Calculated properties

PET-OMat-S (machine-learned potential) gives spinel ZnCr2S4 in Fd-3m a mean atomic volume of 18.1 Å3/atom. In the lab, ZnCr2S4 (Fd-3m) shows a volume of 17.78 Å³/atom (diffraction).

MACE-MPA-0 (machine-learned potential) predicts that Cs5Rb6NaO12 (cesium rubidium sodium oxide) in Pmm2 has a mean atomic volume of 25.5 Å3/atom.

SevenNet-l3i5 (machine-learned potential) gives ordered Sc0.25Al0.5In0.25N in Cmmm a mean atomic volume of 10.6 Å3/atom.

r2SCAN meta-GGA predicts that Zr2CN in R-3m has a mean atomic volume of 12.6 Å3/atom.

r2SCAN meta-GGA gives Th3Co3SnPb2 intermetallic in Amm2 a mean atomic volume of 21.7 Å3/atom.

PET-OMAD-S (machine-learned potential) gives ordered Ga0.6Al0.4As0.6P0.4 in Cm a mean atomic volume of 21.7 Å3/atom.

DFT (PBEsol) gives Co3Ni2Cu3Al8 intermetallic in Pmm2 a mean atomic volume of 12.0 Å3/atom.

DFT (PBEsol) gives α-CsCl in Pm-3m a mean atomic volume of 33.7 Å3/atom. Measurements on CsCl (Pm-3m) find a volume of 34.84 Å³/atom (diffraction).

MACE-MPA-0+D3(BJ) (machine-learned potential) predicts that CaSn3Se4 (calcium tin selenide) in Pm-3m has a mean atomic volume of 26.4 Å3/atom.

PET-OMat-S (machine-learned potential) predicts that ordered Hf0.25Zr0.25Ti0.5Si in Pm has a mean atomic volume of 16.2 Å3/atom.

DFT (PBEsol) gives γ′-TaCo3 a mean atomic volume of 11.6 Å3/atom. In experiments on it, the volume is 12.36 Å³/atom (diffraction).

MACE-MPA-0 (machine-learned potential) gives Ta3NbO10 in Pm a mean atomic volume of 17.5 Å3/atom.

PBE+D3 predicts that Ba3Sr3PbSnO2 in P-4m2 has a mean atomic volume of 30.3 Å3/atom.

CHGNet 0.3.0 (machine-learned potential) predicts that Li2VAlO4 in Pmmn has a mean atomic volume of 10.2 Å3/atom.

r2SCAN meta-GGA predicts that ZrTi2N2O in I4mm has a mean atomic volume of 10.6 Å3/atom.

DFT (PBE) predicts that Hf2CN in P4/mmm has a mean atomic volume of 11.9 Å3/atom.

MACE-MPA-0 (machine-learned potential) predicts that Pb4TeS3 in Pm-3m has a mean atomic volume of 29.6 Å3/atom.

MACE-MPA-0 (machine-learned potential) gives ilmenite KSbO3 a mean atomic volume of 16.0 Å3/atom. Measurements on it find a volume of 15.11 Å³/atom (diffraction).

DFT (PBE) predicts that YInO3 (yttrium indium oxide) in R3c has a mean atomic volume of 14.0 Å3/atom. In experiments on YInO3 (P63cm), the volume is 13.86 Å³/atom (diffraction).

PBE+D3(BJ) gives Hf3S5Se in R3 a mean atomic volume of 22.0 Å3/atom.

DFT (PBE) gives BSb in F-43m a mean atomic volume of 18.4 Å3/atom.

PBEsol+D3(BJ) gives In4TeSe2S in Pm a mean atomic volume of 29.1 Å3/atom.

r2SCAN meta-GGA predicts that ordered In0.5Ga0.5 in Pm-3m has a mean atomic volume of 22.5 Å3/atom.

r2SCAN meta-GGA gives ordered Sn0.25Ge0.5Si0.25O2 in Pmmn a mean atomic volume of 9.6 Å3/atom.